Calculated properties

Calculations on Ga1 In1 Sb2 (P3m1, No. 156) ((10-10) plane strained biaxially by -2%) with DFT-PBEsol yield an energy difference ΔE with respect to the unstrained lattice of 7.764 meV per atom and a mean in-plane stress σ_∥ (positive = tensile) of -1.907 GPa.

With PET-OMAD-S (machine-learned potential), we obtain for C1 Si1 Zr4 (Imma, No. 74) a frequency of the lowest Γ-point optical mode (negative values denote imaginary frequencies) of 81.56 cm⁻¹.

With PET-OMat-S (machine-learned potential), we obtain for Ge3 S5 Sn2 (C2/m, No. 12) a bulk modulus B_0 of 46 GPa.

Calculations on Ag1 In1 Ni2 (P-6m2, No. 187) with DFT (r2SCAN) (remark: doubtful: it includes the strain energy of another functional's geometry) yield a formation energy from the elements of 0.10 eV per atom.

Calculations on Co2 Fe2 Ni1 Pt1 (Amm2, No. 38) ((001) plane strained biaxially by +1%) with DFT-PBE yield a longest Pt bond length in the first coordination shell of 2.986 Å and an out-of-plane strain normal to (001) of -1.528 %.

With PET-OMat-S (machine-learned potential), we obtain for Al1 As5 Ga5 Sb1 (P3m1, No. 156) a formation energy from the elements of -0.30 eV per atom.

Calculations on Ba1 Br1 I1 (F-43m, No. 216) with rVV10 yield a volume per atom of 43.6 Å^3/atom.

Calculations on Te3MoO12 (R-3) (+1% biaxial strain in the (0001) plane) with optB88-vdW yield a volume per atom of 13.1 Å^3/atom.

With GW (G0W0 from LDA), we obtain for Al1 Ga2 P3 (P3m1, No. 156) a calculated E_g of 2.27 eV.

Calculations on Ga3Nb3N8 (Pm) with PET-MAD-S 1.6 (machine-learned potential) yield a frequency of the lowest Γ-point optical mode (negative values denote imaginary frequencies) of 85.79 cm⁻¹.

Calculations on CdHgZn2S4 (P3m1) with DFT-PBEsol yield an a-axis length of 3.944 Å, a c-axis lattice parameter of 13.11 Å, a theoretical density of 5.380 g/cm^3, an avg. NN distance r_NN of 2.377 Å, a d_min(Hg–first shell) of 2.508 Å and a longest Hg bond length in the first coordination shell of 2.514 Å.

Calculations on Cd2 S1 Se1 (P-4m2, No. 115) with hybrid DFT (HSE06) yield a calculated E_g of 1.68 eV.

Calculations on rock-salt TiN (uniaxially strained by +1.6% along [111]) with MEAM (force field) yield an energy difference ΔE with respect to the unstrained lattice of 2.945 meV per atom and a uniaxial tensile stress (negative in compression) of 6.252 GPa.

With mBJ, we obtain for Na₂H₃CO₄F (P2₁/m, No. 11) ((010) plane strained biaxially by -1%) (remark: doubtful) a direction-averaged hole mass m_h (harmonic mean) of 8.751 m_e.

Calculations on S3 Se7 Sn5 (P3m1, No. 156) with r²SCAN+rVV10 (remark: doubtful: it includes the strain energy of another functional's geometry) yield a formation energy from the elements of -0.47 eV per atom.

With DFT-PBEsol, we obtain for hexagonal WC (P-6m2) (remark: without LO-TO splitting) a top zone-centre optical mode of 627 cm⁻¹.

Calculations on Mg2SiGeO6 (R3) (+1% biaxial strain in the (0001) plane) with rigid-ion Morse (force field) yield a volume per atom of 9.7 Å^3/atom.

With MACE-MPA-0 (machine-learned potential), we obtain for Cl1 Cu1 Ga1 P1 (Pmm2, No. 25) (remark: doubtful: it includes the strain energy of another functional's geometry) a formation energy from the elements of -0.21 eV per atom.

With EAM (force field), we obtain for Ag1 Ta4 (I4/mmm, No. 139) a frequency of the lowest Γ-point optical mode (negative values denote imaginary frequencies) of 81.80 cm⁻¹.

Calculations on Bi1 Hf1 Li1 O6 Sr1 (F-43m, No. 216) with DFT-PBE yield a calculated E_g (direct) of 1.753 eV.

With DFT (LDA), we obtain for Ni2 Pd1 Pt1 Si4 (Pm, No. 6) ((010) plane strained biaxially by +2%) an a-axis length of 5.390 Å, a lattice parameter b of 3.336 Å, a c-axis lattice parameter of 5.895 Å, a theoretical density of 8.322 g/cm^3, an avg. NN distance r_NN of 2.320 Å and a d_min(Pd–first shell) of 2.420 Å.

Calculations on Bi1 Sb1 Se4 Sn1 (R3m, No. 160) (uniaxially strained by +1% along [0001]) with revTPSS yield a calculated E_g of 0.00 eV.

With GFN1-xTB (tight binding), we obtain for Ge1 Si3 (P3m1, No. 156) a volume per atom of 22.6 Å^3/atom.

With DFT (LDA), we obtain for Pb1 Si2 (P3m1, No. 156) a volume per atom of 24.6 Å^3/atom.

With DFT-PBEsol, we obtain for Al1 Fe1 (Pm-3m, No. 221) ((110) plane strained biaxially by -2%) a volume per atom of 11.2 Å^3/atom. Experiment gives unstrained Al1 Fe1 (Pm-3m) a volume of 12.32 Å³/atom (diffraction).

With SevenNet-0 (machine-learned potential), we obtain for Ga1 La2 O6 Sc1 (P-6m2, No. 187) a volume per atom of 14.9 Å^3/atom.

With DFT-PBE, we obtain for Al1 As1 In2 P2 (P3m1, No. 156) a polycrystalline shear wave velocity of 2.806 km s⁻¹ and a Debye temperature (elastic) of 316.1 K.

With DFT-PBEsol, we obtain for B2 PdCu (Pm-3m) (remark: doubtful: the average over energy may be far from the value at the Fermi level itself, and can even change the other way) a D(E) averaged from about 0.2 eV below to about 0.2 eV above E_F of 1.006 states/eV per atom.

Calculations on Mn2 O1 Se1 (R-3m, No. 166) with DFT-PBE yield a magnetic moment per atom of 2.02 μB per atom.

Calculations on Al2 S3 (R-3c, No. 167) ((0001) plane strained biaxially by -1.5%) with PET-MAD-S 1.6 (machine-learned potential) yield an energy difference ΔE with respect to the unstrained lattice of 5.688 meV per atom and a mean in-plane stress σ_∥ (positive = tensile) of -3.567 GPa.

Calculations on tetragonal Ruddlesden-Popper Sr₃Hf₂O₇ (uniaxially strained by +2.4% along [110]) with DFT-PBE yield an effective mass of electrons of 0.52 m_e.

Calculations on orthorhombic InS (Pnnm before geometry optimization) with DFT-PBEsol yield a calculated E_g (direct) of 1.483 eV. Measurements on it find a smallest direct gap of 2.58 eV (orthorhombic, single crystal, 10 K, optical absorption).